First-principles data

When Ag3AuI4 [P-43m, cubic] is calculated with HSE06, the computed energy band gap is 1.97 eV.
When CaGeP2S6 [P21/c, monoclinic] is calculated with r²SCAN+rVV10, the computed energy band gap is 2.57 eV.
We ran HSE06+D3 on MoTe2 [P63/mmc] and found that its computed energy band gap is 0.87 eV. As measured, it has a band gap of 0.88 eV (2H, 300 K, infrared measurement at ambient conditions).
We ran HSE06 on BaNd2PtO5 [P4/mbm] (remark: 4f levels left out) and found that its computed energy band gap is 3.77 eV.
We ran G0W0 with spin-orbit coupling on CdGa2Ge2Te2Cl2 [P-3m1, trigonal] and found that its computed energy band gap is 1.58 eV.
When anti-K2NiF4-type Ca4Bi2O is calculated with HSE06, the computed energy band gap is 1.45 eV.
When RbHS [P4/nmm] is calculated with HSE06, the computed energy band gap is 4.08 eV.
When Ag2GeWO6 [R3] is calculated with TASK, the computed energy band gap is 1.92 eV.
We ran HSE06 on cubic perovskite CsCaF3 [Pm-3m] and found that its computed energy band gap is 9.24 eV.
When CsCaLaTe3 [Cmcm] is calculated with r2SCAN, the computed energy band gap is 1.92 eV.
We ran DD-r²SCANH with spin-orbit coupling on AuAlS2 [R-3m, rhombohedral] and found that its computed energy band gap is 2.71 eV.
When molybdenum trioxide [Cc, monoclinic] (start: r²SCAN) is calculated with GW (G0W0@r²SCAN), the computed energy band gap is 3.83 eV. In the lab, MoO3 (orthorhombic alpha-MoO3, Pnma) shows a band gap of 3.2 eV.